Computed values

* YLuS3(110) slab (space group Cmcm, #63), 7.1 Å film: DFT-HSE06 surface energy 0.95 J/m2
* Sr2SbBr(11-20) slab (space group R-3m, #166), 11.9 Å film: DFT-PBEsol ionization potential 3.70 eV
* Li4Al2GaBSe8 (space group C2, #5): PET-OMat-S (machine-learned potential) bulk modulus 39 GPa
* ZrTaAg (space group P4/nmm, #129): TASK density of states within about 0.2 eV of the Fermi level 0.791 states/eV per atom
* ZrSn3Se8 (space group P-1, #2), I-on-Se substitution (site 1 of 4), 1 in 16: DFT (LDA) (remark: doubtful: it includes the strain energy of another functional's geometry) substitution energy -1.12 eV
* ordered Hg0.4Zn0.6Te (space group R3m, #160): DFT-PBEsol formation energy -0.28 eV/atom
* Ca4Pt2Pd (space group R-3m), (10-11) surface, 8.3 Å film: DFT-HSE06 density of states within about 0.2 eV of the Fermi level 0.378 states/eV per atom
* Ta2IrAl3 (space group P63/mmc, #194): BEEF-vdW density of states within about 0.4 eV of the Fermi level 0.523 states/eV per atom
* Cs2V5O13 (space group I4mm, #107), neutral vacant O site (site 1 of 4), 40-atom cell: DFT-HSE06 calculated widest gap near the Fermi level 1.213 eV, calculated gap between filled and empty levels 0.310 eV, net spin moment of the cell 4 μB, largest spin moment on one atom 2.253 μB
* Li2PdSb (space group F-43m), neutral Pd vacancy, 32-atom cell: DFT-r2SCAN mean outward shift of the defect site's first shell of neighbours -0.052 Å, largest shift of a host atom 0.117 Å
* Sr2Au2Bi (space group P4/mbm), Pt substituting for Au, 1 in 12: HISS density of states within about 0.4 eV of the Fermi level 0.417 states/eV per atom
* ordered Ge0.25Si0.75 (space group P3m1, #156), B-on-Si substitution (site 3 of 6), 1 in 24: DFT-r2SCAN lattice constant a 3.826 Å, lattice constant c 12.69 Å, mean distance from the doped site to its 4 nearest neighbours 2.106 Å, change in volume per atom -2.821 %
* ordered In0.25Al0.75BAs2 (space group Cm, #8), neutral Al on the As site (site 1 of 8), 48-atom cell: DFT (LDA) density of states within about 0.4 eV of the Fermi level 0.093 states/eV per atom
* Ni3Cu4(100) slab (space group C2/m, #12), 10.8 Å film: DFT-PBEsol work function 4.52 eV
* K3NO3 (space group I4cm): M08-HX (remark: doubtful) calculated widest gap near the Fermi level 4.426 eV
* trirutile-type NiSb2O6(100) slab, 9.3 Å film: DFT-HSE06 magnetic moment 0.22 μB/atom
* Pd4Ga3Ge (space group R3): BEEF-vdW density of states within about 0.4 eV of the Fermi level 0.239 states/eV per atom
* ordered Ba0.5Sr0.25Ca0.25Te (space group P2/m, #10), As-on-Te substitution (next to 3 Ba, 2 Ca and 1 Sr), 6.25% As: optPBE-vdW net spin moment of the cell 0.997 μB, largest spin moment on one atom 0.282 μB
* Hf2TiIrO8, thin (010)-oriented layer, about 10 Å thick ({110} on the underlying tetragonal axes), with S for the outermost O: TM magnetic moment 0.08 μB/atom
* Mg2Al2S3Te2 (space group P-3m1, #164): HSE06+D3 calculated band gap 3.01 eV
* V3Fe4Ga (space group Pmmm): DFT-r2SCAN (remark: doubtful) density of states within about 0.4 eV of the Fermi level 0.876 states/eV per atom, spin polarisation near the Fermi level -2.49 %, shear modulus (Hill average) 77.99 GPa, Young's modulus (Hill average) 193.8 GPa, largest spin moment on one atom 2.508 μB, Poisson's ratio (Hill average) 0.242
* Tl2TeCl4Br2 (space group I4/m, #87): DFT-r2SCAN hole mass (harmonic mean over directions) 1.831 m_e
* In3NP2 (space group Imm2, #44), S-on-P substitution, 1 in 10: r²SCAN+SOC calculated gap between filled and empty levels 0.000 eV
* ordered Cd0.25Zn0.75O (space group Pmn21, #31), Ag-on-Cd substitution, 1 in 4: DFT (LDA) net spin moment of the cell 0.918 μB, largest spin moment on one atom 0.248 μB
* Ni2Mo3O8 (space group P63mc, #186): DFT (LDA) largest spin moment on one atom 1.492 μB [expt.: ordered moment 1.47 μB (hexagonal, polar honeycomb M2Mo3O8 type, single crystal, for Ni, 2 K, single-crystal neutron diffraction)]
* MgLaCuAsP (space group Cm, #8): AM05 (remark: doubtful: it includes the strain energy of another functional's geometry) energy of mixing from MgLaCuP2 and MgLaCuAs2 in the P3m1 structure 4.454 meV/atom
* YScO4 (space group Cm), Ti substituting for Y, 25% Ti: TM net spin moment of the cell 0.998 μB, largest spin moment on one atom 0.202 μB
* Pd6ZnSi(100) slab (space group I4/mmm, #139), 4.0 Å film: HSE03 (remark: doubtful: it includes the strain energy of another functional's geometry) surface energy 1.19 J/m2
* Sr5Ga2(001) slab (space group C2/c, #15), 8.1 Å film: DFT-PBEsol work function 2.77 eV
* YPt6B2 (space group P-31m, #162), Cl-on-B substitution, 1 in 6: DFT-HSE06 substitution energy 1.57 eV
* Au2In3(0001) slab (space group P63/mmc, #194), 19.9 Å film: r²SCAN+D3(BJ) (remark: doubtful: it includes the strain energy of another functional's geometry) surface energy 0.90 J/m2
* NiTi(010) slab (space group Pnma, #62), 8.1 Å film: DFT (LDA) (remark: doubtful: it includes the strain energy of another functional's geometry) surface energy 2.61 J/m2